DFT results

Calculations on TaMo$_{3}$S$_{5}$Se$_{3}$ (space group P3m1) (ε$_{biax}$ = +1% in the (0001) plane) with r2SCAN+D3(BJ) yield a cell length a of 3.291 Å, a unit cell dimension c of 24.98 Å, a D$_{calc}$ of 6.138 g/cm^3, an average nearest-neighbor distance ⟨d$_{NN}$⟩ of 2.468 Å, a minimum first-shell distance around S of 2.420 Å and a maximum first-shell S–neighbour separation r$_{max}$ of 2.463 Å.
With rev-vdW-DF2, we obtain for GeBi$_{2}$Sb$_{2}$I$_{2}$ (space group R-3m) a cell length a of 4.374 Å, a unit cell dimension c of 42.53 Å, a D$_{calc}$ of 6.986 g/cm^3, an average nearest-neighbor distance ⟨d$_{NN}$⟩ of 3.105 Å, a minimum first-shell distance around Ge of 2.996 Å and a maximum first-shell Ge–neighbour separation r$_{max}$ of 2.996 Å.
Calculations on VPt$_{2}$Se$_{4}$Te$_{2}$ (space group C2/m) with PBE+D3(BJ) yield a cell length a of 6.639 Å, a cell length b of 11.19 Å, a unit cell dimension c of 5.243 Å, a D$_{calc}$ of 8.642 g/cm^3, an average nearest-neighbor distance ⟨d$_{NN}$⟩ of 2.554 Å and a lattice parameter β (conventional cell) of 92.41 deg.
Calculations on CdZnSn$_{2}$O$_{6}$ (space group R3) (R3 site ordering, fraction of unlike pairs = 100%) with PBEsol yield a cell length a of 5.405 Å, a unit cell dimension c of 14.09 Å, a D$_{calc}$ of 7.143 g/cm^3 and an average nearest-neighbor distance ⟨d$_{NN}$⟩ of 2.058 Å.
Calculations on NbWO$_{4}$ (space group Cmmm) (ε$_{biax}$ = +2.4% in the (001) plane) with PBEsol yield a cell length a of 7.156 Å, a cell length b of 7.209 Å, a unit cell dimension c of 2.721 Å, a D$_{calc}$ of 8.062 g/cm^3, an average nearest-neighbor distance ⟨d$_{NN}$⟩ of 2.023 Å and a minimum first-shell distance around W of 1.990 Å.
Calculations on ZrTaNbN3 (space group C2/c) (-0.5% uniaxial strain along [001]) with PBE yield a cell length a of 5.562 Å, a cell length b of 9.399 Å, a unit cell dimension c of 5.427 Å, a D$_{calc}$ of 10.03 g/cm^3, an average nearest-neighbor distance ⟨d$_{NN}$⟩ of 2.194 Å and a minimum first-shell distance around Nb of 2.219 Å.
With PBE, we obtain for HfNbV$_{2}$O$_{8}$ (space group P2) (magnetic ordering: ferromagnetic) a cell length a of 5.510 Å, a cell length b of 5.503 Å, a unit cell dimension c of 5.652 Å, a D$_{calc}$ of 5.548 g/cm^3, an average nearest-neighbor distance ⟨d$_{NN}$⟩ of 1.968 Å and a lattice parameter β (conventional cell) of 118.9 deg.
Calculations on CaPbZr$_{2}$O$_{6}$ (space group Pmm2) with PBE yield a cell length a of 4.090 Å, a cell length b of 8.218 Å, a unit cell dimension c of 4.380 Å, a D$_{calc}$ of 5.930 g/cm^3 and an average nearest-neighbor distance ⟨d$_{NN}$⟩ of 2.114 Å.
With PBEsol, we obtain for InAlO$_{3}$ (space group R3c) (ε$_{biax}$ = +2% in the (0001) plane) a cell length a of 5.253 Å, a unit cell dimension c of 13.15 Å, a D$_{calc}$ of 6.018 g/cm^3, an average nearest-neighbor distance ⟨d$_{NN}$⟩ of 1.957 Å, a minimum first-shell distance around In of 2.128 Å and a maximum first-shell In–neighbour separation r$_{max}$ of 2.303 Å.
Calculations on ordered W$_{0.75}$Mo$_{0.25}$O$_{3}$ (space group P4/mmm) (ε$_{biax}$ = +1.2% in the (110) plane) with r2SCAN yield a cell length a of 7.620 Å, a unit cell dimension c of 3.850 Å, a D$_{calc}$ of 6.238 g/cm^3, an average nearest-neighbor distance ⟨d$_{NN}$⟩ of 1.909 Å, a minimum first-shell distance around W of 1.905 Å and a maximum first-shell W–neighbour separation r$_{max}$ of 1.925 Å.
With PBEsol, we obtain for Ni2AgIn (space group P-6m2) a cell length a of 5.004 Å, a unit cell dimension c of 8.753 Å, a D$_{calc}$ of 8.927 g/cm^3, an average nearest-neighbor distance ⟨d$_{NN}$⟩ of 2.556 Å, a minimum first-shell distance around In of 2.597 Å and a maximum first-shell In–neighbour separation r$_{max}$ of 3.235 Å.
Calculations on Ga$_{4}$P$_{2}$SbAs (space group Cm) (ε$_{biax}$ = +2.4% in the (001) plane) with PBEsol yield a cell length a of 15.20 Å, a cell length b of 4.087 Å, a unit cell dimension c of 6.872 Å, a D$_{calc}$ of 4.775 g/cm^3, an average nearest-neighbor distance ⟨d$_{NN}$⟩ of 2.430 Å and a minimum first-shell distance around P of 2.344 Å.
Calculations on Gd$_{2}$Cu$_{9}$Fe$_{3}$Sb$_{7}$ (space group P-6) with PBE+U yield a cell length a of 10.21 Å and a unit cell dimension c of 4.210 Å.
With PBE, we obtain for wurtzite GaN (space group P63mc) (-3% biaxial strain in the (11-20) plane) a cell length a of 3.163 Å, a unit cell dimension c of 5.084 Å, a D$_{calc}$ of 6.159 g/cm^3, an average nearest-neighbor distance ⟨d$_{NN}$⟩ of 1.937 Å, a minimum first-shell distance around Ga of 1.937 Å and a maximum first-shell Ga–neighbour separation r$_{max}$ of 1.951 Å. In experiments on unstrained GaN (wurtzite, P63mc), the density is 6.1 g/cm³ (300 K). In experiments on unstrained GaN (α, P63mc), a = 3.189, c = 5.184 Å.
Calculations on ScInO3 (space group P63/mmc) with PBE yield a cell length a of 3.519 Å, a unit cell dimension c of 12.43 Å, a D$_{calc}$ of 5.175 g/cm^3 and an average nearest-neighbor distance ⟨d$_{NN}$⟩ of 2.132 Å.
With PBE, we obtain for a two-dimensional crystal of MgSiTe3 a cell length a of 3.926 Å, an average nearest-neighbor distance ⟨d$_{NN}$⟩ of 2.787 Å and a thickness t measured between outermost atomic centres of 7.045 Å.
Calculations on Pb$_{2}$TiSnO$_{6}$ (space group Pmm2) (ε$_{biax}$ = -1% in the (001) plane) with PBE yield a cell length a of 3.994 Å, a cell length b of 7.923 Å, a unit cell dimension c of 4.423 Å, a D$_{calc}$ of 8.033 g/cm^3, an average nearest-neighbor distance ⟨d$_{NN}$⟩ of 2.058 Å and a minimum first-shell distance around Sn of 2.014 Å.
Calculations on SnSi$_{11}$ (space group P3m1) with PBEsol yield a cell length a of 3.900 Å, a unit cell dimension c of 19.19 Å, a D$_{calc}$ of 2.810 g/cm^3 and an average nearest-neighbor distance ⟨d$_{NN}$⟩ of 2.365 Å.
Calculations on La$_{3}$AlC (space group Pm-3m) with PBEsol yield a cell length a of 5.135 Å, a D$_{calc}$ of 5.590 g/cm^3, an average nearest-neighbor distance ⟨d$_{NN}$⟩ of 2.780 Å, a minimum first-shell distance around C of 2.567 Å and a maximum first-shell C–neighbour separation r$_{max}$ of 2.567 Å.
With PBEsol, we obtain for TiNiGeSi (space group Pm) a cell length a of 5.941 Å, a cell length b of 2.884 Å, a unit cell dimension c of 6.503 Å, a D$_{calc}$ of 6.180 g/cm^3, an average nearest-neighbor distance ⟨d$_{NN}$⟩ of 2.412 Å and a lattice parameter β (conventional cell) of 91.43 deg.
Calculations on Zn2SiGeN4 (space group Pc) with r2SCAN yield a cell length a of 5.111 Å, a cell length b of 5.343 Å, a unit cell dimension c of 8.135 Å, a D$_{calc}$ of 5.514 g/cm^3, an average nearest-neighbor distance ⟨d$_{NN}$⟩ of 1.830 Å and a lattice parameter β (conventional cell) of 128.8 deg.
Calculations on Cu$_{2}$PbNP (space group P4/mmm) (at a pressure of 4 GPa) with PBE yield a cell length a of 3.870 Å, a unit cell dimension c of 5.218 Å, a D$_{calc}$ of 8.059 g/cm^3, an average nearest-neighbor distance ⟨d$_{NN}$⟩ of 2.230 Å, a minimum first-shell distance around Cu of 1.935 Å and a maximum first-shell Cu–neighbour separation r$_{max}$ of 1.935 Å.
Calculations on ScAlO3 (space group R3c) with PBEsol yield a cell length a of 5.064 Å, a unit cell dimension c of 13.15 Å, a D$_{calc}$ of 4.091 g/cm^3 and an average nearest-neighbor distance ⟨d$_{NN}$⟩ of 1.912 Å. In the lab, ScAlO3 (perovskite, Pnma) shows a density of 4.28 g/cm³.
Calculations on AlB$_{2}$N$_{3}$ (space group P-6m2) with PBE+D3(BJ) yield a cell length a of 2.702 Å, a unit cell dimension c of 20.29 Å, a D$_{calc}$ of 2.347 g/cm^3 and an average nearest-neighbor distance ⟨d$_{NN}$⟩ of 1.592 Å.
With PBEsol, we obtain for CaCu5-type YCu$_{5}$ a cell length a of 4.976 Å, a unit cell dimension c of 4.030 Å, a D$_{calc}$ of 7.815 g/cm^3 and an average nearest-neighbor distance ⟨d$_{NN}$⟩ of 2.541 Å. Measurements on it find a = 5.005, c = 4.097 Å (diffraction).
Calculations on CoPtNi$_{6}$Si$_{8}$ (space group Pm) (at a pressure of 2.5 GPa) with PBEsol yield a cell length a of 5.111 Å, a cell length b of 3.352 Å, a unit cell dimension c of 11.21 Å, a D$_{calc}$ of 7.186 g/cm^3, an average nearest-neighbor distance ⟨d$_{NN}$⟩ of 2.268 Å and a minimum first-shell distance around Pt of 2.357 Å.
Calculations on SrAl$_{2}$ZrO$_{6}$ (space group P4/mmm) (at a pressure of 6 GPa) with r2SCAN yield a cell length a of 3.653 Å, a unit cell dimension c of 7.310 Å, a D$_{calc}$ of 5.599 g/cm^3, an average nearest-neighbor distance ⟨d$_{NN}$⟩ of 1.964 Å, a minimum first-shell distance around Al of 1.808 Å and a maximum first-shell Al–neighbour separation r$_{max}$ of 1.847 Å.
Calculations on KLaPbNbO$_{6}$ (space group F-43m) (at a pressure of 2.5 GPa) with PBEsol yield a cell length a of 8.333 Å, an average nearest-neighbor distance ⟨d$_{NN}$⟩ of 2.177 Å and a mean distance between the lead site and the 6 closest atoms of 2.216 Å.
Calculations on a 2D form of NbWSe$_{4}$ with PBEsol yield a cell length a of 3.354 Å, a cell length b of 5.804 Å, an average nearest-neighbor distance ⟨d$_{NN}$⟩ of 2.536 Å and a thickness t measured between outermost atomic centres of 3.405 Å.
Calculations on SiSe$_{2}$ (space group C2) (ε$_{biax}$ = +2% in the (001) plane) with PBEsol yield a cell length a of 8.874 Å, a cell length b of 10.28 Å, a unit cell dimension c of 8.440 Å, a D$_{calc}$ of 3.257 g/cm^3, an average nearest-neighbor distance ⟨d$_{NN}$⟩ of 2.300 Å and a minimum first-shell distance around Si of 2.276 Å. In experiments on unstrained SiSe2 (phase not stated), the density is 3.665 g/cm³.
With PBEsol, we obtain for In$_{3}$Al$_{3}$N$_{2}$As$_{4}$ (space group P3m1) (at a pressure of 0.5 GPa) a cell length a of 3.846 Å, a unit cell dimension c of 19.41 Å, a D$_{calc}$ of 5.032 g/cm^3, an average nearest-neighbor distance ⟨d$_{NN}$⟩ of 2.281 Å, a minimum first-shell distance around Al of 1.879 Å and a maximum first-shell Al–neighbour separation r$_{max}$ of 2.455 Å.
With PBE, we obtain for zincblende ZnS a cell length a of 5.448 Å, a D$_{calc}$ of 4.003 g/cm^3 and an average nearest-neighbor distance ⟨d$_{NN}$⟩ of 2.359 Å. When it is measured, a = 5.412 Å (3C) and the density is 4.1 g/cm³ (sphalerite).